Computed values

| formula | symmetry | system | theory | remark | result | experiment |
|---|---|---|---|---|---|---|
| Ca2MnSnSe4 | P2/m, monoclinic | - | HSE06 | - | theoretical widest DOS gap near the Fermi level EF 1.836 eV; theoretical ε(lowest unoccupied) − ε(highest occupied) 1.836 eV; maximum local spin moment 4.708 Bohr magnetons | - |
| arsenic selenide | C2/m, monoclinic | - | r2SCAN | - | theoretical widest DOS gap near the Fermi level EF 0.754 eV; theoretical ε(lowest unoccupied) − ε(highest occupied) 0.754 eV | As2Se3 (phase not stated): optical gap 1.78 eV (single crystal, 298 K, photon energy where absorption coefficient is 100 cm-1) |
| rock-salt ZnO | Fm-3m | N substituting for O, 25% N | PBEsol | doubtful: the cells may be in different spin or electronic states, so their differences needn't come from the stated change | theoretical widest DOS gap near the Fermi level EF 0.470 eV | undoped ZnO (phase not stated): band gap 3.2 eV (near room temperature) |
| titanium trisulfide | P21/m, monoclinic | point defect Bi_S (site 2 of 3), 1 out of 24 | PBE0-1/3 | - | theoretical widest DOS gap near the Fermi level EF 1.467 eV; theoretical ε(lowest unoccupied) − ε(highest occupied) 1.467 eV; M_tot per cell 1 Bohr magnetons; maximum local spin moment 0.442 Bohr magnetons | undoped TiS3 (P21/m): band gap 1.3 eV |
| chalcopyrite CuBSe2 | - | point defect Ti_Cu, 1 out of 8 | HSE06 | doubtful: the moment doesn't fit the electron count, so bands are partly filled on this k-mesh | theoretical widest DOS gap near the Fermi level EF 1.403 eV; theoretical ε(lowest unoccupied) − ε(highest occupied) 0.000 eV; M_tot per cell 2.75 Bohr magnetons; maximum local spin moment 1.698 Bohr magnetons | - |
| Cd4HgZn3Se8 | Cm | - | mTASK | - | theoretical widest DOS gap near the Fermi level EF 1.754 eV; theoretical ε(lowest unoccupied) − ε(highest occupied) 1.754 eV | - |
| Ag2AuGaF6 | C2/m, monoclinic | point defect V_F^{0} (2-fold site), periodic cell with 30 atoms | PBEsol | - | theoretical widest DOS gap near the Fermi level EF 0.936 eV; theoretical ε(lowest unoccupied) − ε(highest occupied) 0.000 eV | - |
| alpha-PbO2-type tin dioxide | Pbcn, orthorhombic | point defect Ir_Sn, 1 out of 8 | LDA | - | theoretical widest DOS gap near the Fermi level EF 0.898 eV; theoretical ε(lowest unoccupied) − ε(highest occupied) 0.090 eV | SnO2 (Pbcn): band gap 3.74 eV (film, optical transmission) |
| PbN3Br | Pnma | - | HSE06 | - | theoretical widest DOS gap near the Fermi level EF 3.505 eV; theoretical ε(lowest unoccupied) − ε(highest occupied) 3.505 eV | - |
| Sn3Ge2Si7 | Pm | C substituting for Ge (next to 2 Si and 2 Sn), 1 in 4 | HSE06 | - | theoretical widest DOS gap near the Fermi level EF 0.215 eV; theoretical ε(lowest unoccupied) − ε(highest occupied) 0.215 eV | - |
| ordered In0.5Ga0.5As | Pmm2, orthorhombic | - | HSE06 | - | theoretical widest DOS gap near the Fermi level EF 0.668 eV; theoretical ε(lowest unoccupied) − ε(highest occupied) 0.668 eV | In0.5Ga0.5As (alloy, F-43m): band gap 0.72 eV (polycrystal, 300 K, direct, n = 5e16 to 2.5e18 cm-3, photoconductivity) |
| X2-scandium oxyorthosilicate | - | - | GW (G0W0 from PBEsol) | - | theoretical widest DOS gap near the Fermi level EF 7.065 eV; theoretical ε(lowest unoccupied) − ε(highest occupied) 7.065 eV | - |